First-principles data

crystal & symmetry & case & theory & remark & result & expt. \\
\hline
Sr$_{2}$SnO$_{4}$ (strontium orthostannate) & #138 & substitutional Y on the Sr site (Y$_\text{Sr}$), site fraction 1/8 & GAM & - & calculated maximum bandgap in the neighbourhood of the Fermi energy 2.611 eV; calculated E$_{gap}$ (HOMO-LUMO) 0.000 eV & undoped Sr2SnO4 (Cmce): optical gap = 4.6 eV (roughly, at an unstated temperature, by optical absorption) \\
TaMo$_{2}$S$_{6}$ & - & freestanding sheet & r²SCAN & - & average DOS within approximately ±0.4 eV of the Fermi level 0.283 states/eV per atom & - \\
Nb$_{2}$Rh & #140 & (1 0 0) face, slab thickness = 6.2 Å & HSE & - & average DOS within approximately ±0.2 eV of the Fermi level 0.875 states/eV per atom & - \\
LaHfRh$_{2}$ & #123 & neutral Rh vacancy (V$_\text{Rh}$), pure-element reservoirs, 32-atom supercell & r²SCAN & - & formation energy E$_{f}$ 1.95 eV & - \\
SnSi$_{4}$C & #44 & (1 0 0) face, slab thickness = 7.1 Å & r²SCAN & - & mean nearest-neighbour distance 2.145 Å; film thickness measured between the outermost atomic centers 6.045 Å; min. internuclear distance 1.818 Å & - \\
Nb$_{3}$Cu$_{2}$ & #139 & (1 1 0) face, slab thickness = 9.2 Å & r²SCAN & - & calculated E$_{g}$ 0.00 eV & - \\
MnPt$_{2}$Ag & #10 & substitutional Cu on the Pt site (Cu$_\text{Pt}$), site fraction 1/16 & r²SCAN+rVV10 & - & average DOS within approximately ±0.4 eV of the Fermi level 0.461 states/eV per atom; cell spin magnetic moment 0.000 μB; highest spin magnetic moment among all atomic sites 4.079 μB & - \\
LaFeSi$_{3}$ & #107 & neutral La vacancy (V$_\text{La}$), 25-atom simulation cell & r²SCAN & doubtful: the average over energy may be far from the value at the Fermi level itself, and can even change the other way & average DOS within approximately ±0.4 eV of the Fermi level 0.539 states/eV per atom & - \\
Cu$_{2}$Si & #189 & neutral Si vacancy (V$_\text{Si}$) (site 1 of 2), Si-rich limit, 27-atom supercell & HSE & doubtful: it includes the strain energy of another functional's geometry & formation energy E$_{f}$ -0.12 eV & - \\
BaLu$_{2}$NiO$_{5}$ & #71 & - & r²SCAN & - & formation enthalpy -3.06 eV atom⁻¹ & - \\
ordered Ba$_{0.5}$Sr$_{0.5}$Al$_{2}$O$_{4}$ & #44 & substitutional H on the O site (H$_\text{O}$) (site 2 of 3), 6.25% H doping & GGA-PBEsol & - & cell spin magnetic moment 1 μB; highest spin magnetic moment among all atomic sites 0.063 μB & - \\
Hf$_{2}$Se$_{3}$ & #11 & (0 1 0) face, slab thickness = 11.0 Å & PET-OMAD-S (machine-learned potential) & - & specific surface energy 0.89 J/m² & - \\